Calculations on a sheet of NbW2S6 (Cm) (2 layers) with PBE+D3(BJ) yield a mean nearest-neighbor separation of 2.412 Å, a thickness between the outermost atoms of 9.091 Å and a mean interlayer distance of 5.928 Å.
Calculations on a free-standing 2D crystal of VSnSe4 (P2/m, no. 10) (2 layers) with PBE+D3(BJ) (remark: doubtful) yield a max. atomic spin moment ms of 1.012 μ_B.
With PBE+D3(BJ), we obtain for a free-standing 2D crystal of Zn2PBr (R3m, no. 160) (3 layers) (remark: doubtful) a work function of 4.12 eV.
With PBEsol, we obtain for the (11-20) surface plane of SrGeTeS6 (P312, no. 149) (12.7 Å film) (remark: doubtful: the cells may differ in a second way, such as a distortion that only some of them made, so their differences needn't come from the stated change) a valence band maximum below the vacuum level of 6.38 eV.
With PBE, we obtain for a neutral H interstitial in Ta (Im-3m) (32-atom cell, from the pure elements) a formation energy of -0.34 eV.
With SevenNet-l3i5 (machine-learned potential), we obtain for NaBaP (P-62m, no. 189) an enthalpy of formation of -0.80 eV atom⁻¹.
Calculations on the (001) surface plane of Ru2Pt (Immm, no. 71) (8.2 Å film) with PET-MAD-S 1.6 (machine-learned potential) yield a surface energy of 3.20 J/m^2.
With revPBE, we obtain for a sheet of Ge3H (with Br for the outermost H) (remark: doubtful: the gap is so narrow that the bands may be crossed or inverted) a computed smallest direct gap of 0.098 eV.
With LDA, we obtain for Cl_Se (site 6 of 6) in SnPt3S2Se6 (P3m1, no. 156) (16.7% Cl) (remark: doubtful) an electronic DOS in a window of about ±0.4 eV centered on the Fermi energy of 0.328 states/eV per atom.
With PBE, we obtain for the (11-20) surface plane of MgZnSSe (R3m, no. 160) (8.1 Å film) an electron affinity χ of 3.64 eV.
With PBEsol, we obtain for a neutral Sn vacancy in a sheet of SnSe2 (under +1.5% of biaxial strain in its plane, 36-atom cell) a valence band maximum below the vacuum level of 5.65 eV.
Calculations on the (010) surface plane of AlBN2 (Pmc2_1, no. 26) (10.1 Å film) with r²SCAN yield a valence band maximum below the vacuum level of 5.40 eV.
With PBE, we obtain for neutral V_Ge (site 1 of 2) in Si2CGe (P3m1, no. 156) (32-atom cell) an avg. 1NN radial relaxation around the defect (+ outward, − inward) of -0.555 Å and a greatest distance moved by any host atom of 1.803 Å.
Calculations on neutral V_S (site 5 of 5) in Sn4S5Se3 (Pm, no. 6) (24-atom cell) with HSE06@PBE yield a computed largest gap near EF of 0.965 eV and a computed occupied-unoccupied gap of 0.965 eV. Measurements on undoped SnS1.25Se0.75 (alloy, P-3m1) find an optical gap of 1.71 eV (300 K, piezoreflectance).
Calculations on Cs2Y2Hg2SeS5 (Amm2, no. 38) with vdW-DF-cx yield a CBM effective mass of 0.30 mₑ.
With HSE06@PBE, we obtain for Ga2AlSb3 (C222_1, no. 20) a computed smallest direct gap of 1.145 eV.
With r²SCAN, we obtain for LaNiBN (P4/nmm) an electronic DOS in a window of about ±0.2 eV centered on the Fermi energy of 0.381 states/eV per atom.
Calculations on a (101)-oriented slab of Sr-122 (SrFe2As2) (about 8 Å thick, with Bi for the outermost As) with PBE yield a net magnetic moment μ of 0.83 μ_B/atom.
With HSE06, we obtain for neutral Li_i in Hf3ZrO8 (I-42m, no. 121) (24-atom cell) a computed largest gap near EF of 4.537 eV, a computed occupied-unoccupied gap of 1.381 eV, a M_tot per cell of 1 μ_B and a max. atomic spin moment ms of 0.702 μ_B.
With r²SCAN, we obtain for the (001) surface plane of NaCl-type calcium selenide (5.9 Å film) an electron affinity χ of 2.25 eV. Experimentally, CaSe (Fm-3m) has an electron affinity of 2.32 eV (temperature dependence of conductivity and thermionic emission).
Calculations on the (11-20) surface plane of B2NP (R3m, no. 160) (5.8 Å film) with r²SCAN yield a surface energy of -0.07 J/m^2.
Calculations on Pb_In in InGa2AlO6 (R3, no. 146) (1 in 4) with PBEsol yield a unit-cell edge length a of 5.107 Å, a lattice parameter c of 13.68 Å, a mean dopant-site bond length (CN = 6) of 2.309 Å and a relative change in volume per atom of 1.483 %.
With rev-vdW-DF2, we obtain for a sheet of HfZrS4 (C2/m) (1 layer) an electron affinity χ of 5.47 eV.
Calculations on the (100) surface of TaIrSi2 (Pmn21) (6.2 Å film) with LDA yield an electronic DOS in a window of about ±0.2 eV centered on the Fermi energy of 0.648 states/eV per atom.
Calculations on TiVMo6N8 (P-3m1, no. 164) with PBEsol yield a volume per atom of 9.6 Å³/atom.
Calculations on neutral Al_Sn in AlSnN2H (P-6m2, no. 187) (30-atom cell) with HSE06 (remark: doubtful) yield a M_tot per cell of 0.996 μ_B.
Calculations on H_O (site 3 of 3) in Mg4ZnO5 (R-3m, no. 166) (1 in 20) with SevenNet-l3i5 (machine-learned potential) yield a substitutional energy of 4.91 eV.
Calculations on Ti2HfCN2 (P3m1, no. 156) with r²SCAN yield an enthalpy of formation of -1.68 eV atom⁻¹.
With MACE-MPA-0 (machine-learned potential), we obtain for the (010) surface plane of Li4SiGeO6 (Cm, no. 8) (4.7 Å film) a surface energy of 0.62 J/m^2.
Calculations on Ta2TiC3 (C2/m, no. 12) with PBEsol yield an electronic DOS in a window of about ±0.4 eV centered on the Fermi energy of 0.299 states/eV per atom.
Calculations on Ti3Mo3C2P4 (P-3m1, no. 164) with PBEsol yield an electronic DOS in a window of about ±0.4 eV centered on the Fermi energy of 0.427 states/eV per atom.
Calculations on AlIn2GaN2As2 (P2, no. 3) with PBE+D3(BJ) (remark: doubtful) yield an electronic DOS in a window of about ±0.4 eV centered on the Fermi energy of 0.151 states/eV per atom.